Simulation summary

| Compound | Space group | System | Method | Remark | Result | lab value |
|---|---|---|---|---|---|---|
| SrLaTi$_{2}$O$_{6}$ | Pmn2$_{1}$ | neutral La on the Sr site ($\mathrm{La_{Sr}}$), 40 atoms/cell | r2SCAN meta-GGA | - | average outward displacement of the defect's nearest neighbors -0.034 Å; largest displacement of a host atom 0.078 Å | - |
| Ag$_{4}$Hg$_{2}$SeSI$_{4}$ | Cm | - | GW (G₀W₀@HSE06) | - | calculated electronic band gap 2.79 eV | - |
| chromium monosilicide | P4/nmm | (101) face, 10.3-Å-thick slab | HSE06 hybrid DFT | - | calculated electronic band gap 0.00 eV | bulk CrSi (P213): band gap = 0 eV (metallic, no gap) |
| Ga$_{2}$TaSbO$_{8}$ | Cmmm | neutral O monovacancy ($\mathrm{V_{O}}$) (next to 2 Ga and 1 Ta), 24 atoms/cell | r2SCAN meta-GGA | - | average outward displacement of the defect's nearest neighbors 0.304 Å; largest displacement of a host atom 0.458 Å | - |
| MgZnSeTe | R3m | neutral Se on the Te site ($\mathrm{Se_{Te}}$), 28 atoms/cell | PBEsol0 | - | calculated max. energy gap near E$_{F}$ 2.249 eV; calculated energy of the lowest unoccupied state relative to the highest occupied state 2.249 eV | - |
| Fr2SnI4 | I4/mmm | (100) surface, 9.2 Å film | DFT (PBEsol) | - | ionisation energy 4.62 eV | - |
| bismuth phosphide | P2/m | neutral P monovacancy ($\mathrm{V_{P}}$), 32 atoms/cell | r2SCAN+SOC | - | electronic density of states near the Fermi level (within about 0.4 eV) 0.238 states/eV per atom | - |
| Ni$_{5}$AsTe$_{2}$ | - | P dopant on an As site ($\mathrm{P_{As}}$) in a sheet, 1 of 4 replaced | MS-PBEl | - | workfunction 4.15 eV | - |
| Zn3HgSe4 | Cm | - | r2SCAN meta-GGA | - | formation enthalpy -0.67 eV/atom | - |
| TaW$_{2}$SnS$_{8}$ | Imm2 | neutral Li interstitial ($\mathrm{Li_{i}}$), 24 atoms/cell | r2SCAN+rVV10+SOC | doubtful: the cells may differ in a second way, such as a distortion that only some of them made, so their differences needn't come from the stated change | electronic density of states near the Fermi level (within about 0.4 eV) 0.221 states/eV per atom | - |
| Hf2Ta2C3 | C2/m | (001) surface, 15.9 Å film | SCAN+rVV10 | - | calculated electronic band gap 0.00 eV | - |
| TaRu$_{3}$B | Pm$\bar{3}$m | W dopant on a Ta site ($\mathrm{W_{Ta}}$), 1 of 8 replaced | HSE12 | - | electronic density of states near the Fermi level (within about 0.4 eV) 0.183 states/eV per atom | - |
| Sr$_{2}$Cu$_{4}$GeP$_{3}$ | P$\bar{4}$m2 | neutral Sr monovacancy ($\mathrm{V_{Sr}}$), 40 atoms/cell | r2SCAN meta-GGA | - | average outward displacement of the defect's nearest neighbors -0.066 Å; largest displacement of a host atom 0.155 Å | - |
| orthorhombic copper germanate | Pmma | sheet, 1 ML | HSE03 | not the ground state | calculated electronic band gap 3.02 eV | bulk CuGeO3 (orthorhombic chain germanate, Pmma): band gap = 3.5 eV (optical absorption) |
| V3S4 | P63/m | Br substituting for S (4-fold site), 1 in 16 | DFT (PBEsol) | - | electronic density of states near the Fermi level (within about 0.4 eV) 0.549 states/eV per atom | - |
| BaPd$_{6}$Si$_{4}$ | P$\bar{6}$m2 | In dopant on a Si site ($\mathrm{In_{Si}}$) (8-fold site), 1 of 12 replaced | r2SCAN meta-GGA | - | substitution energy E$_{sub}$ 0.31 eV | - |
| CrIr$_{2}$Rh | I$\bar{4}$m2 | (100) face, 7.5-Å-thick slab | r2SCAN meta-GGA | - | surface energy per unit area 2.76 J/m2 | - |
| Nb2CSTe | P3m1 | sheet, 1 layer | TASK | doubtful | workfunction 5.78 eV | - |
| t-lanthanum niobate | - | Hf dopant on a Nb site ($\mathrm{Hf_{Nb}}$), with 25% hafnium | HSE06 hybrid DFT | doubtful: this method may have relaxed the cell to another structure than the given one | calculated max. energy gap near E$_{F}$ 3.543 eV; calculated energy of the lowest unoccupied state relative to the highest occupied state 0.998 eV; total magnetic moment per cell 1 μ_B; largest single-site spin moment (m$_{max}$) 0.465 μ_B | undoped LaNbO4 (monoclinic fergusonite, C2/c): band gap = 4.35 eV (powder, UV-vis diffuse reflectance) |
| Cu3SbTe4 | Pmn21 | (010) surface, 14.6 Å film | r2SCAN+D3(BJ)-ATM | - | surface energy per unit area 0.37 J/m2 | - |
| In$_{6}$GaSb$_{7}$ | P1 | - | HSE06 hybrid DFT | - | calculated max. energy gap near E$_{F}$ 0.282 eV; calculated energy of the lowest unoccupied state relative to the highest occupied state 0.282 eV | - |
| ZrPdIn2 | P4/mmm | - | r2SCAN meta-GGA | - | unit-cell edge length a 3.219 Å; c lattice constant 7.584 Å | - |
| Y$_{2}$Cr$_{3}$FeCo$_{2}$C$_{2}$ | Fmmm | - | PET-OMat-S (machine-learned potential) | not the ground state | isotropic shear modulus μ (Hill approximation) 71.73 GPa; Hill-averaged Young's modulus 182.5 GPa; frequency of the highest optical mode at Γ in the computed cell 560.5 cm⁻¹; energy relative to the composition-weighted average of YFe$_{2}$CoC and YCr$_{2}$CoC in their P4/mmm forms 7.238 meV/atom; Poisson's ratio ν$_{H}$ in the Hill approximation 0.272; v$_{L}$ (polycrystal) 5.769 km s⁻¹ | - |
| Ta$_{3}$Nb$_{5}$P$_{8}$ | P1 | Ge dopant on a P site ($\mathrm{Ge_{P}}$) (site 1 of 5), 1 of 16 replaced | PET-OMAD-S (machine-learned potential) | - | substitution energy E$_{sub}$ 1.60 eV | - |
| W5Ag2 | C2/m | - | PET-OMAD-S (machine-learned potential) | - | cell volume per atom 15.9 Å3/atom | - |
| CaAuAs | P-6m2 | - | DFT (PBEsol) | - | minimum optical phonon frequency ω$_{min}$ at the Γ point (imaginary modes negative) 17.77 cm⁻¹ | - |
| InGa$_{4}$As$_{5}$ | Cm | (010) face, 8.1-Å-thick slab | DFT (PBEsol) | - | ionisation energy 4.96 eV | - |
| EuRu$_{2}$P$_{2}$ | I4/mmm | Cu dopant on a Ru site ($\mathrm{Cu_{Ru}}$), 1 of 10 replaced | MACE-MPA-0 (machine-learned potential) | - | substitution energy E$_{sub}$ 1.26 eV | - |
| KCuTe | - | (11-20) film, thickness ≈ 11 Å, indices referred to the ordered cell, Cs substituted for the outermost K | HSE06 hybrid DFT | - | calculated electronic band gap 2.21 eV | - |
| molybdenum dinitride | P$\bar{6}$m2 | - | DSH | - | calculated max. energy gap near E$_{F}$ 1.187 eV; calculated energy of the lowest unoccupied state relative to the highest occupied state 1.187 eV | - |
| ZrTi4Ir | C2/m | (100) surface, 12.1 Å film | BEEF-vdW | - | electronic density of states near the Fermi level (within about 0.2 eV) 1.302 states/eV per atom | - |
| Ba$_{3}$MnSb$_{2}$O$_{6}$ | P$\bar{3}$ | K dopant on a Ba site ($\mathrm{K_{Ba}}$) (9-fold site), 1 of 9 replaced | r2SCAN meta-GGA | - | unit-cell edge length a 5.876 Å; c lattice constant 7.005 Å; average nearest-neighbor distance at the 9-coordinate dopant site 2.963 Å; ΔV$_{atom}$/V$_{atom}$ 0.229 % | - |